DFT results

[r2SCAN meta-GGA] NiTa3S6 (P6322): volume = 17.3 Å^3/atom
[r2SCAN meta-GGA] Y4Ga2O9 (P21/c): volume = 13.9 Å^3/atom
[r2SCAN+rVV10] Cd5TeSe4 (P3m1): volume = 29.6 Å^3/atom
[r2SCAN+rVV10] Cd3BeSe4 (P-43m): volume = 25.1 Å^3/atom
[r2SCAN meta-GGA] CsGaHP3O10 (C2): volume = 14.3 Å^3/atom; vs expt.: volume 14.22 Å³/atom (295 K, diffraction)
[r2SCAN+rVV10] MnSbO (P4/nmm): volume = 19.4 Å^3/atom
[r2SCAN+U+rVV10] MnBr2·2H2O (C2/m): volume = 14.4 Å^3/atom
[r2SCAN meta-GGA] Gd2Ge2O7 (gadolinium pyrogermanate) (P1): volume = 13.0 Å^3/atom; vs expt.: volume 13.02 Å³/atom (diffraction)